| compound | space group | system | expt. | theory | remark | result |
|---|---|---|---|---|---|---|
| MgGeN2 (magnesium germanium nitride) | I-42d | - | MgGeN2 (Pna21): band gap 4.28 eV (film, optical transmittance) | HSE06 | - | calculated smallest valence-to-conduction band gap at the same k-point 3.979 eV |
| ordered Ga0.25Al0.75As0.25P0.5Sb0.25 | Amm2 | - | - | HSE06 | - | ΔH_f -0.49 eV/atom |
| lithium vanadium telluride LiVTe2 | P63/mmc | - | - | PBEsol | - | lowest optical phonon frequency at Γ (imaginary shown as negative) 36.55 cm-1 |
| intermetallic Ti2Ag | I4/mmm | +2% uniaxial strain along [100] | - | MACE-MPA-0 (machine-learned potential) | without LO-TO splitting | top zone-centre optical mode 283 cm-1 |
| ordered Sn0.5Si0.5HfO4 | Immm | - | - | PBEsol | - | ΔH_f -2.79 eV/atom |
| Cu2CrS4 | I-42m | - | - | rVV10 | - | incompressibility 34 GPa |
| intermetallic BaNi3 | R-3m | -2% uniaxial strain along [0001] | - | r²SCAN+rVV10 | - | V/N 18.6 Å³ per atom |
| indium yttrium oxide InYO2 | P63/mmc | - | - | LDA | without LO-TO splitting | top zone-centre optical mode 584 cm-1 |
| W2GaC | P63/mmc | - | - | HSE12 | - | mean density of states in a window of roughly ±0.2 eV centred on E_F 0.388 states/eV per atom |
| ordered Sn0.5Ge2.5C | Cmm2 | at 2 GPa | - | PBEsol | doubtful: the cell's symmetry or starting geometry may have kept it from a lower structure | longest Ge–neighbour distance in the first coordination sphere 2.514 Å; change in cell volume -2.051 % |
| LaPtBiO6 | P312 | - | - | PBEsol | without LO-TO splitting | top zone-centre optical mode 641 cm-1 |
| molybdenum tin lead oxide Mo4Sn3PbO16 | R3 | - | - | r2SCAN | - | harmonic mean of the directional hole effective masses 2.613 m_0; max. Γ phonon freq. (computed cell) 934.6 cm-1; ΔE_mix vs. P213 MoSnO4 and P213 MoPbO4 -0.655 meV per atom |